Computed values

compound & space group & case & theory & remark & result & measured \\
\hline
HfGe2 & - & (001) film, about 9 Å thick, with Lu for the outermost Hf & LDA & - & mean distance to the nearest neighbour 2.624 Å; height between the outermost atoms 7.688 Å; distance from a replaced site to the nearest atom of the rest of the film 2.777 Å & - \\
monoclinic ordered WS$_{0.5}$Se$_{1.5}$ & No. 12 & sheet, 1 layer & LDA & - & calculated smallest direct gap 1.645 eV & - \\
wurtzite ZnS & P63mc & (11-20) surface, 5.8 Å film & PBE+D3 & doubtful: it includes the strain energy of another functional's geometry & surface energy 0.74 J/m² & - \\
monoclinic CoIr$_{3}$Si$_{4}$ & No. 6 & - & MACE-MPA-0 (machine-learned potential) & - & energy of formation -0.66 eV per atom & - \\
rhombohedral ordered Cd$_{0.5}$Zn$_{0.5}$S & No. 160 & (11$\bar{2}$0) face, 8.0 Å film & WC & - & ionization potential 6.02 eV & - \\
face-centered cubic Ti & - & (110) face, 18.6 Å film & PBEsol & - & calculated band gap 0.00 eV & bulk Ti (P63/mmc): band gap 0 eV (a metal, no gap) \\
cubic ordered In$_{0.75}$Ga$_{0.25}$As & No. 215 & neutral As$_{\mathrm{Ga}}$ center, 32-atom cell, from the pure elements & MACE-MPA-0 (machine-learned potential) & - & defect formation energy 1.55 eV & - \\
tetragonal WSi2 & I4/mmm & - & PBEsol & - & volume 13.4 Å³ per atom & volume 13.48 Å³/atom (diffraction) \\
InGaSb2 & P3m1 & - & PBEsol & - & lattice constant a 4.452 Å; lattice constant c 7.353 Å; density 5.633 g/cm³; mean distance to the nearest neighbour 2.697 Å; mean distance from In to its 4 nearest neighbours 2.788 Å & - \\
HfTiSi4 & Amm2 & (010) surface, 3.6 Å film & PBE & - & work function 4.51 eV & - \\
ZrWC2 & P-6m2 & (11-20) surface, 6.2 Å film & PBEsol & - & density of states within about 0.2 eV of the Fermi level 0.572 states/eV per atom & - \\
NbWSe4 & P-6m2 & Sb substituting for W, 1 in 4 & PBE+D3(BJ) & doubtful & density of states within about 0.4 eV of the Fermi level 0.536 states/eV per atom & - \\
B2NAs & C2/m & (010) surface, 6.5 Å film & r²SCAN+rVV10 & doubtful: it includes the strain energy of another functional's geometry & surface energy 0.54 J/m² & - \\
RuNiAl3 & I4mm & (110) surface, 8.6 Å film & PBE & - & density of states within about 0.2 eV of the Fermi level 0.442 states/eV per atom & - \\
FeCu4Al5 & P4/mmm & - & r2SCAN & - & density of states within about 0.4 eV of the Fermi level 0.244 states/eV per atom & - \\
tetragonal IrRhAl$_{2}$ & No. 123 & - & r2SCAN & - & energy of formation -1.12 eV per atom & - \\
cubic ordered Al$_{0.25}$Ga$_{0.75}$P & No. 215 & - & PBE & - & volume 20.8 Å³ per atom & - \\
AlB2-type MgB$_{2}$ & - & Cd$_{\mathrm{Mg}}$ center, 1 in 8 & r2SCAN & - & density of states within about 0.4 eV of the Fermi level 0.201 states/eV per atom & - \\
B1 AgBr & - & (001) face, 11.7 Å film & r2SCAN & doubtful: it includes the strain energy of another functional's geometry & surface energy 0.21 J/m² & - \\
trigonal TiWCu & No. 156 & neutral W$_{\mathrm{Ti}}$ center, 27-atom cell, from the pure elements & SevenNet-l3i5 (machine-learned potential) & - & defect formation energy 1.12 eV & - \\
BiSb5Se3Te6 & Cm & sheet, 1 layer & rVV10 & - & cleavage energy 0.41 J/m² & - \\
orthorhombic ordered Hf$_{0.5}$Ti$_{0.5}$S$_{2}$ & No. 65 & (010) face, 16.8 Å film & HSE06 & - & calculated band gap 0.96 eV & - \\
ZnSnCTe & R3m & (11-20) surface, 7.6 Å film & revPBE & - & electron affinity 4.21 eV & - \\
rock-salt AlN & - & Pb$_{\mathrm{Al}}$ center, 1 in 27 & PBE & - & net spin moment of the cell 0.923 μB; largest spin moment on one atom 0.282 μB & - \\
HfZrO4 & P21/m & neutral Li interstitial, 24-atom cell & PBE & - & net spin moment of the cell 1 μB; largest spin moment on one atom 0.259 μB & - \\
tetragonal KAlTe$_{2}$ & No. 140 & (101) face, 10.7 Å film & HSE06@PBE & - & electron affinity 2.56 eV & - \\
InAlO3 & C2/m & - & PBEsol & doubtful & hole mass (harmonic mean over directions) 3.924 m_e & - \\
rhombohedral AgHF$_{2}$ & No. 166 & (11$\bar{2}$0) face, 3.7 Å film & PBEsol & - & calculated band gap 2.51 eV & - \\
TaC & - & (110) film, about 9 Å thick & PBE & - & density of states within about 0.2 eV of the Fermi level 0.377 states/eV per atom & - \\
MoPt2-type VPt$_{2}$ & - & - & LDA & - & density of states within about 0.2 eV of the Fermi level 0.722 states/eV per atom; mean Fermi velocity 4.457 10⁵ m/s & - \\
trigonal ordered SnS$_{1.5}$Te$_{0.5}$ & No. 156 & - & r²SCAN+D3(BJ) & - & lattice constant a 3.757 Å; lattice constant c 12.31 Å & - \\
monoclinic In$_{4}$Ga$_{2}$Se$_{3}$S$_{3}$ & No. 8 & - & PBE+D3 & - & hole mass (harmonic mean over directions) 0.367 m_e & - \\